Rb3TaO4 (space group Pnma) was studied in r²SCAN, where its formation energy from the elements equals -2.42 eV per atom. Within r²SCAN, Mg2AgIn (space group P4/mmm) is found to have a formation energy from the elements of -0.16 eV per atom. Within r²SCAN, Nb3Ga2 (space group P4/mbm) is found to have a formation energy from the elements of -0.45 eV per atom. Sr24Ca7SnO32 (space group R3m) was studied in PBE0, where its formation energy from the elements equals -2.75 eV per atom. Within r2SCAN+rVV10, Ca3Se2Cl2 (space group R-3m) is found to have a formation energy from the elements of -2.52 eV per atom. In experiments on IrGa (Pm-3m), the formation enthalpy is -86.6 kJ/mol (298 K, direct synthesis calorimetry). Within r²SCAN, CsCl-type IrGa (without spin polarization) is found to have a formation energy from the elements of -0.43 eV per atom. NiIr3B3 (space group R-3) was studied in r²SCAN, where its formation energy from the elements equals -0.22 eV per atom. NdMg2Ag (space group Fm-3m) was studied in r²SCAN, where its formation energy from the elements equals -0.11 eV per atom. Ti2WIn (space group P4/mmm) was studied in r2SCAN+rVV10, where its formation energy from the elements equals -0.23 eV per atom. Within r²SCAN, Co3Ge2 (space group R-3m) is found to have a formation energy from the elements of -0.03 eV per atom. Ba24ZrMo7O48 (space group P1) was studied in r²SCAN, where its formation energy from the elements equals -2.81 eV per atom. Sr2TaVO6 (space group I4/m) was studied in r²SCAN, where its formation energy from the elements equals -3.21 eV per atom.